Simulation summary

r²SCAN predicts that Mn<sub>3</sub>Sn (#223) (remark: not the ground state) has a volume per atom of 17 Å^3/atom. Experimentally, Mn3Sn (P63/mmc) has a volume of 15.77 Å³/atom (diffraction).

HISS predicts that Y<sub>3</sub>Pd<sub>4</sub>As<sub>4</sub> (#71) has a density of states N(E) averaged over approximately E<sub>F</sub> ± 0.4 eV of 0.252 states/eV per atom.

r²SCAN predicts that CaWAs<sub>3</sub> (#12) (in the BaWAs<sub>3</sub> lattice) has a density of states N(E) averaged over approximately E<sub>F</sub> ± 0.2 eV of 0.406 states/eV per atom.

LDA gives La<sub>2</sub>CrRu<sub>3</sub>P<sub>4</sub> (#115) (remark: doubtful) a density of states N(E) averaged over approximately E<sub>F</sub> ± 0.2 eV of 0.708 states/eV per atom.